PET-MAD-S 1.6 (machine-learned potential) predicts that the (100) surface of Rb2PtS2 (Immm) (3.7 Å film) has a surface energy σ of 0.67 J/m2.
optB88-vdW predicts that a two-dimensional structure of tungstenite (WS2) (P63/mmc, hexagonal) (3 layers) has an ionisation energy of 5.42 eV. When WS2 (R3m) is measured, the ionisation energy is 5.74 eV (film, 1 layer).
HSE06@PBE predicts that tetragonal MgHg2Te3 (I-4m2, tetragonal) has a calculated minimum direct band gap of 0.839 eV.
LDA (VWN) gives the (110) surface of L10 FePt (P4/mmm) (11.4 Å film) (remark: doubtful: it includes the strain energy of another functional's geometry) a surface energy σ of 2.75 J/m2.